Calculated properties

Crystal; Symmetry; System; measured; Functional; Remark; Result
Pd3Cu2; P4/mmm; (101) surface, 10.8 Å film; -; SG4; doubtful: it includes the strain energy of another functional's geometry; specific surface energy 1.94 J m⁻²
tetragonal RhCo8; I4/mmm; neutral Rh on the Co site (Rh_Co) (next to 11 Co and 1 Rh), supercell of 27 atoms; -; HISS; doubtful: the cells may be in different spin or electronic states, so their differences needn't come from the stated change; "D(E) averaged from about 0.4 eV below to about 0.4 eV above EF 0.227 states/eV per atom; electron spin polarization in an energy window around EF 1.22 %; net spin magnetisation per cell 48.05 Bohr magnetons; largest atomic spin magnetic moment 2.225 Bohr magnetons"
cubic Yb4As3; I-43d; neutral As monovacancy (V_As), supercell of 28 atoms; -; DFT-r2SCAN; -; "average outward movement of the atoms coordinating the defect site 0.205 angstrom; largest displacement of a host atom 0.256 angstrom"
trigonal ordered Hg0.5Zn0.5S0.75Te0.25; P3m1; (11-20) surface plane, 4.0 Å slab; -; DFT-r2SCAN; -; "⟨dNN⟩ 2.352 angstrom; slab thickness between the outermost nuclei 3.300 angstrom; separation of the closest pair of atoms 2.242 angstrom"
tetragonal Pd2Ni; I4/mmm; (001) surface plane, 5.4 Å slab; -; DFT-PBEsol; -; "⟨dNN⟩ 2.548 angstrom; slab thickness between the outermost nuclei 3.365 angstrom; separation of the closest pair of atoms 2.548 angstrom"
monoclinic ordered Ge0.6Si0.4; C2/c; -; Ge0.6Si0.4 (alloy, amorphous): optical gap 1.53 eV (film, hydrogenated (about 10 at.% H), E04 gap (absorption 10^4 cm-1), photothermal deflection spectroscopy); PBE0; -; "calculated largest energy gap near the Fermi level 1.797 eV; calculated ε(lowest unoccupied) − ε(highest occupied) 1.797 eV"
tetragonal Zr2AuAg; P4mm; (110) surface plane, 4.9 Å slab; -; DFT-PBEsol; -; work function 4.15 eV
pyrite-type SnO2; Pa-3; -; SnO2 (rutile, P42/mnm): band gap 3.8 eV (powder, UV-vis-NIR diffuse reflectance); DD-RSH-CAM; -; "calculated largest energy gap near the Fermi level 3.608 eV; calculated ε(lowest unoccupied) − ε(highest occupied) 3.608 eV"
double perovskite MgLa2GeO6; -; Cu atom occupying a Mg lattice site (Cu_Mg), sublattice concentration 1/4; -; SevenNet-0 (machine-learned potential); -; energy of substitution 4.72 eV
LiCrSe2; R-3m; (11-20) surface, 3.7 Å film; -; DFT-r2SCAN; -; largest atomic spin magnetic moment 3.086 Bohr magnetons
hexagonal Mg3Y3Rh2Zn; P-62m; (10-10) surface plane, 12.8 Å slab; -; DFT-r2SCAN; -; specific surface energy 1.23 J m⁻²
tetragonal CuGa2AsSe2; I-4m2; Br atom occupying a Se lattice site (Br_Se), sublattice concentration 1/10; -; DFT-HSE06; -; "calculated largest energy gap near the Fermi level 0.759 eV; calculated ε(lowest unoccupied) − ε(highest occupied) 0.000 eV"